InAl2N3 [P3m1, #156], +1% uniaxial strain along [0001] | r²SCAN-L | average volume per atom 12.1 Å³/atom
Nb3In [Pm-3n, #223], at 6 GPa | SG4 | average volume per atom 17.6 Å³/atom; vs measured: Nb3In (Pm-3n) at ambient pressure: volume = 18.64 Å³/atom (diffraction)
B2Al2P3As [P3m1, #156] | DFT (LDA) | average volume per atom 16.1 Å³/atom
ordered Ti3Mo0.5W0.5Ge2 [C2/m, #12] | HSE12s | average volume per atom 15.3 Å³/atom
Fr2AgGaF6 [Fm-3m], +1.5% biaxial strain in the (111) plane | DFT (PBEsol) | average volume per atom 17.6 Å³/atom
Mg2ScZrAu2Cu2 [P-4m2, #115] | vdW-DF3-opt2 | average volume per atom 17.2 Å³/atom
Rb6Au4BrCl [I4/mmm] | DFT (r2SCAN) | average volume per atom 34.0 Å³/atom
PdZn7 [Fm-3m, #225] | SG4 | average volume per atom 13.8 Å³/atom
ordered GaP0.5As0.25Sb0.25 [I-42m, #121] | DFT (PBEsol) | average volume per atom 22.6 Å³/atom
TiCo3Ga4 [P4/mmm, #123] | MACE-MPA-0 (machine-learned potential) | average volume per atom 12.9 Å³/atom
BaSrCaWO6 [F-43m] | DFT (LDA) | average volume per atom 13.9 Å³/atom
WNi3Pt [Cm, #8] | PET-OMat-S (machine-learned potential) | average volume per atom 12.7 Å³/atom
ordered ZrW0.5Mo1.5 [R-3m, #166] | rev-vdW-DF2 | average volume per atom 18.1 Å³/atom
Sr3Hf2PbO9 [P-3m1, #164] | DFT (r2SCAN) | average volume per atom 14.3 Å³/atom
Cd2MnS3 [P6_3mc, #186] | DFT (r2SCAN) (remark: not the ground state) | average volume per atom 24.3 Å³/atom
YRuO3 [Pnma], +2.4% biaxial strain in the (010) plane | DFT (PBEsol) | average volume per atom 11.4 Å³/atom
CuInSn [Ima2, #46] | hybrid DFT (HSE06) | average volume per atom 20.3 Å³/atom
Ga2AlN3 [I-4m2, #119], at 7.5 GPa | DFT (r2SCAN) | average volume per atom 10.7 Å³/atom
NaAcSbH [P-6m2, #187], -1% uniaxial strain along [0001] | SevenNet-l3i5+D3(BJ) (machine-learned potential) | average volume per atom 22.4 Å³/atom
2H-ScCuO2, +1% uniaxial strain along [0001] | DFT (PBEsol) | average volume per atom 12.6 Å³/atom; vs measured: unstrained ScCuO2 (P63/mmc): volume = 12.74 Å³/atom (290 K, diffraction)
TiRu [P4/mmm] | SOGGA | average volume per atom 14.0 Å³/atom; vs measured: TiRu (Pm-3m): volume = 14.42 Å³/atom (diffraction)
BiSbSe3 [P2_1/m, #11] | DFT (r2SCAN) | average volume per atom 30.8 Å³/atom
Sn4CGe3 [Amm2, #38] | hybrid DFT (HSE06) | average volume per atom 25.6 Å³/atom
cobalt distannide [Fm-3m, #225], +1% biaxial strain in the (001) plane | SCAN+rVV10 | average volume per atom 19.2 Å³/atom; vs measured: unstrained CoSn2 (I4/mcm): volume = 18.42 Å³/atom (diffraction)
K3Mg2F7 [I4/mmm] | MS0 | average volume per atom 13.9 Å³/atom
VSnS2Se2 [Pm, #6], at 6 GPa | HSE06+D3(BJ) | average volume per atom 18.5 Å³/atom
Ta4NbVN6 [P-6, #174] | hybrid DFT (HSE06) | average volume per atom 10.9 Å³/atom
CsBr2 [C2/m, #12] | DFT (PBEsol) | average volume per atom 43.0 Å³/atom
Fe8CoNi3 [C2/m, #12] | hybrid DFT (HSE06) | average volume per atom 12.2 Å³/atom
Ta4CuAl3 [P3m1, #156] | EAM (force field) | average volume per atom 16.8 Å³/atom
ordered K1.5Rb0.5AgSb [Pm, #6] | HISS | average volume per atom 35.9 Å³/atom
ordered GaTe0.5Se0.5 [R3m, #160] | DFT (LDA) | average volume per atom 26.1 Å³/atom